DFT results

MgTiF6 in Fm-3m | PBEsol | volume: 14.2 Å³/atom
AsLa<sub>2</sub>Se in Fmmm | BEEF-vdW | volume: 29.5 Å³/atom
CuGeV<sub>2</sub> in Ama2 | SevenNet-0 (machine-learned potential) | volume: 13.4 Å³/atom
V2ReS4Se2 in P3m1 | rVV10 | volume: 19.0 Å³/atom
AgAl<sub>2</sub>CuTe<sub>4</sub> in P1, +3% biaxial strain in the (001) plane | SevenNet-0 (machine-learned potential) | volume: 30.8 Å³/atom
MgPb2 in Pnma | r2SCAN | volume: 27.9 Å³/atom
MnNi5Cu2 in I4/mmm, at 4 GPa | PBEsol | volume: 10.6 Å³/atom
C<sub>4</sub>H<sub>6</sub>N<sub>4</sub>O<sub>3</sub>Se<sub>2</sub> in P-1 | r²SCAN+D3(BJ) | volume: 11.1 Å³/atom
Ge<sub>4</sub>Ni<sub>4</sub>Zr<sub>3</sub> in Immm, +2.4% biaxial strain in the (001) plane | PBEsol | volume: 15.2 Å³/atom
CuF<sub>6</sub>LiV in P312 | CHGNet 0.3.0 (machine-learned potential) | volume: 11.1 Å³/atom
AlO<sub>4</sub>W in C2/m, +1.2% biaxial strain in the (001) plane | HSE06 | volume: 10.0 Å³/atom [experimental value: unstrained AlO4W (C2/m): volume 9.78 Å³/atom (diffraction)]
Ag<sub>3</sub>CuIn<sub>2</sub> in Amm2 | PBEsol | volume: 17.4 Å³/atom
In<sub>3</sub>Ru in P4<sub>2</sub>/mnm | PBEsol | volume: 22.0 Å³/atom
BrC<sub>3</sub>FTe<sub>3</sub> in P2<sub>1</sub>/c, at 4 GPa | BEEF-vdW | volume: 21.6 Å³/atom
Li<sub>3</sub>O<sub>4</sub>P in Pnma | MACE-MPA-0 (machine-learned potential) | volume: 10.3 Å³/atom [experimental value: volume 9.85 Å³/atom (diffraction)]
ZrTiSi in I4/mmm | WC | volume: 17.2 Å³/atom